{"compound": "orthorhombic CoScSi", "space_group": "Pnma", "system": "(010) slab, 4.0 Å thin film", "method": "r²SCAN", "remark": "doubtful: it includes the strain energy of another functional's geometry", "specific surface energy [J/m²]": 2.08}
{"compound": "monoclinic S₂SeTi₃", "space_group": "Cm", "system": "(010) slab, 6.5 Å thin film", "method": "r²SCAN", "EA [eV]": 3.69}
{"compound": "orthorhombic CrO₄Pb", "space_group": "Cmmm", "system": "(010) slab, 13.4 Å thin film", "method": "GGA-PBEsol", "specific surface energy [J/m²]": 0.52}
{"compound": "orthorhombic Al₂CuRu", "space_group": "Cmme", "method": "GGA-PBEsol", "mean density of states in a window of roughly ±0.4 eV centred on EF [states/eV per atom]": 0.452}
{"compound": "anti-NiAs-type NNb", "system": "(11-20) slab, 8.9 Å thin film", "method": "GGA-PBE", "computed VBM–CBM gap [eV]": 0.00, "measured": "bulk NNb (Fm-3m): band gap = 0 eV (a metal, no gap)"}
{"compound": "tetragonal FeSe", "space_group": "P4/nmm", "system": "nanosheet, 1 monolayer", "method": "rev-vdW-DF2", "remark": "doubtful", "cleaving energy [J/m²]": 0.38}
{"compound": "monoclinic HfS₃SeZr", "space_group": "Cm", "system": "nanosheet, 1 monolayer", "method": "PET-OMat-S+D3(BJ) (machine-learned potential)", "cleaving energy [J/m²]": 0.41}
{"compound": "monoclinic AlIn₃P₄", "space_group": "Cm", "system": "(010) slab, 10.3 Å thin film", "method": "GGA-PBEsol", "computed Eg^dir [eV]": 1.269, "measured": "AlIn3P4 (alloy, P63mc): band gap = 2.05 eV (nanostructure, 300 K, cathodoluminescence)"}
{"compound": "stishovite (O₂Si)", "space_group": "P4₂/mnm", "method": "RPBE", "computed largest gap near EF [eV]": 5.630, "computed energy of the lowest unoccupied state relative to the highest occupied state [eV]": 5.630, "measured": "optical gap = 8.75 eV (single crystal, 290 K, optical absorption threshold)"}
{"compound": "monoclinic InN₆Sc₄Y", "space_group": "C2", "system": "neutral In-on-Sc antisite (site 1 of 4), 36-atom supercell, elemental reference states", "method": "GGA-PBE", "defect formation enthalpy ΔHf [eV]": 4.57}
{"compound": "ScInF6", "space_group": "R-3", "method": "LDA", "remark": "doubtful: it relaxed to a cell whose proportions differ from the given one's by over 8%", "mean atomic volume [Å³/atom]": 13.5}
{"compound": "WZ AlAs", "method": "GGA-PBE", "Hill shear modulus [GPa]": 38.43, "polycrystalline Young's modulus (Hill) [GPa]": 96.87, "elastic stiffness c11 [GPa]": 123.8, "elastic stiffness c12 [GPa]": 45.29, "elastic stiffness c13 [GPa]": 31.89, "elastic stiffness c33 [GPa]": 140.9, "measured": "AlAs (F-43m): shear modulus = 42.4 GPa, Young's modulus = 116 GPa"}
{"compound": "RuB2", "space_group": "Pmmn", "system": "Fe substituting for Ru, 1 in 8", "method": "SevenNet-0 (machine-learned potential)", "substitution energy [eV]": 0.49}
{"compound": "theta-Al₂O₃", "system": "(100) slab, 22.7 Å thin film", "method": "PBE+D3(BJ)", "ionization potential (IP) [eV]": 6.68}
{"compound": "YAlN2", "space_group": "R-3m", "system": "(11-20) surface, 6.4 Å film", "method": "GGA-PBEsol", "EA [eV]": 1.96}
{"compound": "hexagonal Mg₂Sn", "space_group": "P-62m", "system": "neutral Mg-site vacancy (next to 6 Mg and 6 Sn), Sn-rich limit, 36-atom supercell", "method": "MACE-MPA-0 (machine-learned potential)", "defect formation enthalpy ΔHf [eV]": 0.29}
{"compound": "Al3InSb3As", "space_group": "R3m", "method": "GGA-PBE", "remark": "doubtful", "mean high-frequency relative permittivity": 14.37}
{"compound": "monoclinic Ag₂CuSn", "space_group": "P2₁/m", "system": "(010) slab, 9.1 Å thin film", "method": "rev-vdW-DF2", "remark": "doubtful: it includes the strain energy of another functional's geometry", "specific surface energy [J/m²]": 0.72}
{"compound": "TaNbC2", "space_group": "P3", "method": "r²SCAN", "mean density of states in a window of roughly ±0.4 eV centred on EF [states/eV per atom]": 0.470}
{"compound": "tetragonal Pd₅Pt₃", "space_group": "I4/mmm", "method": "EAM (force field)", "mean atomic volume [Å³/atom]": 14.7}
{"compound": "orthorhombic HInO₂", "space_group": "Pmn2₁", "system": "(100) slab, 6.7 Å thin film", "method": "PBE+D3", "remark": "doubtful: it includes the strain energy of another functional's geometry", "specific surface energy [J/m²]": 1.21}
{"compound": "triclinic GeInO₇ScSi", "space_group": "P1", "method": "MACE-MPA-0 (machine-learned potential)", "Hill shear modulus [GPa]": 54.54, "polycrystalline Young's modulus (Hill) [GPa]": 144.7, "ω_max(Γ) of the simulation cell [cm-1]": 1004, "excess enthalpy over a mechanical mixture of C2 ScInSi₂O₇ and C2 ScInGe₂O₇ [meV/atom]": 4.543}
{"compound": "tetragonal CoFe₂Mn₂", "space_group": "I4mm", "system": "neutral Mn-site vacancy (next to 8 Fe), 25-atom supercell, elemental reference states", "method": "GGA-PBEsol", "defect formation enthalpy ΔHf [eV]": 2.32}
{"compound": "β-NaS", "system": "(11-20) slab, 8.9 Å thin film", "method": "GGA-PBEsol", "average nearest-neighbour interatomic distance [angstrom]": 2.452, "slab thickness between the outermost nuclei [angstrom]": 6.718, "smallest interatomic separation [angstrom]": 2.159}
{"compound": "zinc-blende BiIn", "system": "Hg at the In position, 1-in-16 replacement", "method": "r²SCAN", "a [angstrom]": 6.752, "average bond length at the dopant site (4 nearest neighbors) [angstrom]": 2.891, "lattice volume change on a per-atom basis [%]": -0.253}
{"compound": "trigonal Mo₄Se₇Te", "space_group": "P3m1", "system": "neutral Mo-site vacancy (site 1 of 4), 48-atom supercell, elemental reference states", "method": "LDA", "remark": "doubtful: it includes the strain energy of another functional's geometry", "defect formation enthalpy ΔHf [eV]": 3.59}
{"compound": "O₂Ti-B", "system": "(110) slab, 10.6 Å thin film", "method": "HSE", "ionization potential (IP) [eV]": 8.33, "measured": "O2Ti (P42/mnm): ionisation energy = 8 eV ((110) face)"}
{"compound": "monoclinic As₄Ga₅P", "space_group": "Cm", "system": "neutral As-site vacancy (site 1 of 4), 30 atoms per supercell", "method": "GGA-PBEsol", "remark": "doubtful", "net spin magnetization integrated over the cell [μ_B]": 0.241, "largest single-site spin moment (m_max) [μ_B]": 0.019}
{"compound": "cubic AuNi₂Sn", "space_group": "Fm-3m", "system": "(110) slab, 6.5 Å thin film", "method": "GGA-PBEsol", "work function [eV]": 4.90}
{"compound": "willemite-II Si3N4", "space_group": "I-43d", "system": "C substituting for N, 12.5% C", "method": "GGA-PBEsol", "a [angstrom]": 6.524, "average bond length at the dopant site (3 nearest neighbors) [angstrom]": 1.821, "lattice volume change on a per-atom basis [%]": 2.236}
{"compound": "tetragonal Co₂FeZn", "space_group": "P4/mmm", "system": "(110) slab, 8.1 Å thin film", "method": "GGA-PBE", "specific surface energy [J/m²]": 1.97}
{"compound": "C15 TaV2", "space_group": "Fd-3m", "system": "neutral V vacancy, 24-atom cell", "method": "GGA-PBEsol", "mean density of states in a window of roughly ±0.4 eV centred on EF [states/eV per atom]": 1.055}